LaIrGe$_{2}$ (Cmcm, orthorhombic) | DFT (r2SCAN) | cell volume per atom: 21 Å³ per atom
Y$_{3}$FeC (Cmcm, orthorhombic) | DFT (PBE) | cell volume per atom: 21 Å³ per atom
BaAgSb$_{2}$ (P4/nmm, tetragonal) | DFT (r2SCAN) | cell volume per atom: 31 Å³ per atom
CeU$_{4}$N$_{5}$ (R$\bar{3}$m, rhombohedral) | DFT (r2SCAN) | cell volume per atom: 15 Å³ per atom
EuBe$_{2}$Ge$_{2}$ (I4/mmm, tetragonal) | DFT (r2SCAN) | cell volume per atom: 16 Å³ per atom
SrEuSiO$_{4}$ (P$\bar{3}$m1, trigonal) | r²SCAN+rVV10 | cell volume per atom: 14 Å³ per atom
Co4As3S5 (R3) | DFT (r2SCAN) | cell volume per atom: 14 Å³ per atom
Pd$_{2}$AuBi (Fm$\bar{3}$m, cubic) | DFT (r2SCAN) | cell volume per atom: 18 Å³ per atom
CsLaF4 (P4/mmm) | r²SCAN+rVV10 | cell volume per atom: 19 Å³ per atom
Ca$_{2}$Ga$_{2}$SiO$_{6}$(OH)$_{2}$ (I$\bar{4}$2m, tetragonal) | r²SCAN+rVV10 | cell volume per atom: 12 Å³ per atom [experimental value: Ca2Ga2SiO6(OH)2 (I-4): volume = 11.89 Å³/atom (diffraction)]
La3FeO (Pm-3m) | DFT (r2SCAN) | cell volume per atom: 25 Å³ per atom
KCo3Se3 (Immm) | DFT (r2SCAN) | cell volume per atom: 22 Å³ per atom
RbAuBr$_{3}$ (C2/m, monoclinic) | DFT (r2SCAN) | cell volume per atom: 34 Å³ per atom [experimental value: volume = 33.93 Å³/atom (diffraction)]
Mn4CoGa (Imm2) | DFT (r2SCAN) | cell volume per atom: 13 Å³ per atom
Sr$_{14}$Al$_{8}$Ge$_{3}$ (R$\bar{3}$, rhombohedral) | DFT (r2SCAN) | cell volume per atom: 33 Å³ per atom [experimental value: volume = 33.15 Å³/atom (diffraction)]
NaCd$_{4}$Sb$_{3}$ (R$\bar{3}$m, rhombohedral) | DFT (r2SCAN) | cell volume per atom: 29 Å³ per atom